Computed values

HSE06 run on ordered PbS₀.₅Te₀.₅ (space group Pmc2₁, #26) (remark: doubtful: it relaxed to a cell whose proportions differ from the given one's by over 8%) finished: V/N = 37.9 Å3/atom
LAK run on B₄BiAsSb₂ (space group Amm2, #38), (001) biaxial strain, ε = -0.8% finished: calculated E_gap = 0.87 eV
HSE06 run on Ba₂CdSe₂F₂ (space group P-4m2, #115) finished: calculated smallest valence-to-conduction band gap at the same k-point = 2.894 eV, median optical transition energy E_med = 6.702 eV
r²SCAN run on Ni8FeCo (space group Cmmm) finished: magnetic moment per atom = 1.04 μB per atom
r²SCAN run on In₃B₂SbAs₄ (space group Imm2, #44), uniaxially strained by -3.6% along [100] finished: maximum first-shell bond length around indium = 2.795 angstrom, mean transverse normal strain = 1.021 %
rev-vdW-DF2 run on C8H18N2Te4 (space group C2/m), at 2 GPa finished: calculated smallest valence-to-conduction band gap at the same k-point = 0.494 eV
non-SCC DFTB+LJ (tight binding) run on C₁₈H₁₂N₄ (space group P-1, #2), (001) biaxial strain, ε = +3% (remark: doubtful) finished: conduction-band effective mass = 6.49 m₀
HSE06 run on Na2CaBe2F8 (space group R-3m) finished: conduction-band effective mass = 0.58 m₀
PBEsol run on Hf₆TlGaN (space group F-43m, #216) finished: electronic density of states near the Fermi level (within about 0.2 eV) = 0.873 states/eV per atom
GW (G₀W₀@PBEsol) run on NiAs-type baria (space group P6₃/mmc, #194) finished: strong-absorption onset (α = 10 μm⁻¹) = 4.881 eV, reflectance at 589 nm = 11.78 %, refractive index at 589 nm = 2.045, extinction coefficient κ (λ = 589 nm) = 0.000, refractive index at 193 nm = 2.286, extinction coefficient κ (λ = 193 nm) = 0.775; vs measured: BaO (Fm-3m): refractive index 1.98 (at 589 nm, made by fusion)
r2SCAN+SOC run on IrCoIn₂ (space group P4/mmm, #123) finished: magnetic moment per atom = 0.22 μB per atom
r²SCAN run on ordered Sc₀.₅In₀.₅N (space group Cm, #8) finished: enthalpy of formation = -1.05 eV per atom
PBEsol run on Ag₆Bi₂SC₄O₁₆ (space group Fd-3, #203) (remark: without LO-TO splitting) finished: highest Γ-point phonon frequency = 1337 cm^-1
PBEsol run on PdPtAu₇ (space group P-31m, #162) finished: enthalpy of formation = -0.02 eV per atom
HSE06+BSE run on tetragonal SiS2 (space group I-42d) finished: lowest direct exciton binding energy = 0.346 eV, energy of the lowest optically active exciton = 4.080 eV, 589 nm refractive index with excitonic contributions included = 2.486
PBEsol run on pyrite-type platinum diphosphide finished: V/N = 15.4 Å3/atom; vs measured: volume 15.40 Å³/atom (diffraction)
PBEsol run on Sr₂Si₃ (space group Cmcm, #63), (001) biaxial strain, ε = -1.2% finished: V/N = 23.7 Å3/atom
r2SCAN+D3(BJ) run on C₆H₂F₄O₂ (space group P2₁/c, #14), (010) biaxial strain, ε = +2% (remark: without LO-TO splitting) finished: highest Γ-point phonon frequency = 3475 cm^-1
HSE06 run on Na₂Zn₂GeSn (space group P-6m2, #187), at the lattice parameters of Sr₂Zn₂GeSn finished: electronic density of states near the Fermi level (within about 0.2 eV) = 0.431 states/eV per atom, C11 = 61.79 GPa, C12 = 22.85 GPa, C13 = 13.22 GPa, C33 = -0.14 GPa, C44 = 4.27 GPa
SevenNet-l3i5 (machine-learned potential) run on Ag2HfSO6 (space group R3) finished: C11 = -168.6 GPa, C12 = 302.6 GPa, C13 = 13.00 GPa, C33 = 58.11 GPa, C44 = -191.3 GPa
TASK run on C₁₄H₂₄CoN₂O₁₅As₄ (space group C2/c, #15), at the lattice parameters of C₁₄H₂₄CoN₂O₁₅P₄ finished: calculated E_gap = 1.37 eV
PET-OMat-S (machine-learned potential) run on PdSiS (space group Pca2₁, #29) finished: lowest q = 0 optical phonon frequency ν_opt (minus sign if imaginary) = 119.0 cm^-1
optB88-vdW run on L12-ordered Au₃Cu, +2% biaxial (111) strain at constant perpendicular cell length finished: calculated E_gap = 0.00 eV; vs measured: unstrained Au3Cu (ordered L1_2, Pm-3m): band gap 0 eV (metallic, no gap)
r2SCAN+D3(BJ) run on C₁₆H₁₁ClO (space group P1, #1), (001) biaxial strain, ε = -1% finished: calculated smallest valence-to-conduction band gap at the same k-point = 2.364 eV
MGGAC run on Fe₆CoMn₂Ni₃ (space group P4mm, #99) finished: magnetic moment per atom = 2.21 μB per atom
PBEsol run on Fe₅Ni₆Ga (space group C2/m, #12) (remark: without LO-TO splitting) finished: highest Γ-point phonon frequency = 302 cm^-1
LDA run on Zn₄MnSe₄Te (space group I-4, #82) finished: magnetic moment per atom = 0.50 μB per atom
GLLB-SC run on ordered SrSe₀.₂₅Te₀.₇₅ (space group Cmmm, #65), uniaxially strained by -1.2% along [100] finished: calculated E_gap = 3.55 eV
MEAM (force field) run on Co₅Al₆ (space group Immm, #71), +1.6% strain along [100], no Poisson relaxation finished: E_strain = 2.852 meV/atom, uniaxial stress (tension positive) = 4.477 GPa
PET-OMat-S (machine-learned potential) run on CaRuN₃ (space group Cmcm, #63) finished: enthalpy of formation = -0.23 eV per atom
HSE06@PBE run on CsCdP₃O₆ (space group R3, #146) finished: calculated smallest valence-to-conduction band gap at the same k-point = 4.634 eV
PBEsol run on Ti5Co (space group P4/mmm) finished: electronic density of states near the Fermi level (within about 0.2 eV) = 1.202 states/eV per atom, spin polarization near the Fermi level = -2.57 %, modulus of rigidity (Hill average) = 51.18 GPa, polycrystalline Young's modulus (Hill) = 136.0 GPa, C11 = 219.1 GPa, C12 = 84.81 GPa